How well do first-principles methods describe Hf3Ge2 (P4/mbm)?

Band gap
- calculated, r2SCAN+SOC: 0.00 eV
- calculated, HSE06 hybrid DFT: 0.00 eV
- calculated, HSE03: 0.00 eV
- calculated, HSEsol+SOC: 0.00 eV
- calculated, TPSS: 0.00 eV
- calculated, r2SCAN+rVV10: 0.00 eV
- calculated, WC: 0.00 eV
- calculated, MS1: 0.00 eV
- calculated, DFT-LDA: 0.00 eV
- calculated, DFT (PBE): 0.00 eV
- calculated, rSCAN: 0.00 eV
- calculated, HSE03+SOC: 0.00 eV
- calculated, DFT (PBEsol): 0.00 eV
- calculated, r2SCAN meta-GGA: 0.00 eV
- measured: 0 eV (metallic, no gap)